Crystal & Space group & Theory & Remark & Computed band gap [eV] & measured \\
\hline
Sc9S2 & Cmc2_1 & r2SCAN meta-GGA & - & 0.00 & - \\
C15H11Cl2NO2 & P-1 & r2SCAN+rVV10 & - & 2.43 & - \\
ThAu2P2 & P-3m1 & HSE06 hybrid DFT & - & 0.46 & - \\
Na2CuPd2O6 & C2/m & HSE06 hybrid DFT & - & 2.56 & - \\
RbAg2VBr6 & P1 & HSE06 hybrid DFT & - & 1.70 & - \\
C14H10ClN3Pt & C2/c & r2SCAN+rVV10 & - & 2.02 & - \\
LaBiSe3 & P21/m & r2SCAN+rVV10 & - & 1.23 & - \\
AuS2Cl2 & P-1 & HSE06 hybrid DFT & - & 1.48 & - \\
K3NdHo2Te6 & C2/m & HSE06 hybrid DFT & 4f levels left out & 1.90 & - \\
Ba4Ag2O & P2_1/m & HSE06 hybrid DFT & - & 0.00 & - \\
KSr3RhO6 & R-3c & HSE06 hybrid DFT & - & 1.46 & - \\
Ta4Pd3S16 & C2/m & HSE06 hybrid DFT & - & 0.00 & - \\
Ag2NiO2 & C2/m & HSE06 hybrid DFT & - & 0.00 & band gap = 0 eV (a metal, no gap) \\
Sr3Sc(BO3)3 & R-3 & GW (G0W0@r2SCAN) & - & 8.18 & - \\
Ba2RuO5 & I4mm & HSE06 hybrid DFT & - & 2.02 & - \\
ZnNi5Se8 & F-43m & HSE06 hybrid DFT & - & 0.00 & - \\
BaZnOTe & P6_3mc & r2SCAN+rVV10 & - & 2.38 & - \\
C10H17O2PS & C2 & HSE06 hybrid DFT & - & 6.04 & - \\
KTl3U2Te6 & C2/m & HSE06 hybrid DFT & - & 1.05 & - \\
K4In3RuO8 & R-3m & HSE06 hybrid DFT & - & 2.12 & - \\
CeTbAgS4 & Imma & r2SCAN+rVV10 & 4f levels left out & 1.10 & - \\
ZrCo6Ga6 & Immm & r2SCAN meta-GGA & - & 0.00 & - \\
Rb2CrTiS4 & Fddd & r2SCAN+rVV10 & - & 0.31 & - \\
Na2Am(CO3)(PO4) & P2_1/m & HSE06 hybrid DFT & - & 3.12 & - \\